Computed values

Task: estimate the r2SCAN meta-GGA result for chalcopyrite CuGaS2 (I-42d).
Answer: reciprocal of the direction-averaged inverse hole effective mass 0.464 m_e
When it is measured, the hole mass is 0.69 m_e (single crystal, Hall-effect analysis).

Q: What does DFT (PBEsol) give for Cd2HgS4Zn (I-42m)?
A: The average volume per atom is 23.4 Å³ per atom.

Q: What does MS-B86bl give for InMnPt6 (P4/mmm)?
A: The average volume per atom is 15.3 Å³ per atom.

Q: What does DFT (PBEsol) give for BaNi2Ga5 (Immm)?
A: The B0 is 74 GPa.

Task: estimate the ωB97X result for HI3 (P21/m).
Answer: calculated E_gap 5.91 eV

Task: estimate the r2SCAN meta-GGA result for Se3Sr4Te (P4/mmm).
Answer: formation energy from the elements -2.27 eV per atom

Q: What does HISS give for Ca6GeO2Si (P4/mmm)?
A: The average volume per atom is 20.8 Å³ per atom.

Task: estimate the vdW-DF-cx result for SrNiPb2 (Cmcm) (at 1.5 GPa).
Answer: average volume per atom 25.4 Å³ per atom